We ran DFT-LDA on Sb₂Se₂Te (R3̄m, rhombohedral) (-1% biaxial strain in the (0001) plane) and found that its volume is 27.0 Å³ per atom. When unstrained Sb2Se2Te (R3m) is measured, the volume is 28.79 Å³/atom (diffraction).
We ran DFT (PBEsol) on Mg₂CuO₃ (Immm, orthorhombic) and found that its formation energy is -1.84 eV per atom.
We ran r2SCAN meta-GGA on Ti₃Nb₃C₄ (P3̄m1, trigonal) (at 5 GPa) and found that its calculated band gap is 0.00 eV.
When rock-salt ZrS is calculated with revPBE, the volume is 18.1 Å³ per atom. When ZrS (P4/nmm) is measured, the volume is 19.88 Å³/atom (diffraction).